Computed values

AlGa6AsSb6 (Imm2), +0.5% uniaxial strain along [100] by PET-OMAD-S (machine-learned potential) → volume 27.7 Å3/atom
GaCuV2 (P4/mmm) by LDA → volume 12.4 Å3/atom
CaBaS4 (P2/c) by r²SCAN → volume 26.6 Å3/atom
VAg2PO6 (C2/m), +1% biaxial strain in the (010) plane by MACE-MPA-0 (machine-learned potential) → volume 13.5 Å3/atom; vs measured: unstrained VAg2PO6 (C2/m): volume 12.33 Å³/atom (diffraction)
V3HfP2 (I4mm), -1.5% biaxial strain in the (110) plane by r²SCAN → volume 13.6 Å3/atom
PbGe5 (P63mc) by PET-OMAD-S (machine-learned potential) → volume 25.6 Å3/atom
Mg4Rb2KCsAs4 (I4mm) by vdW-DF2 → volume 30.9 Å3/atom
Ga2ScZr6O3 (C2/m) by HISS → volume 16.7 Å3/atom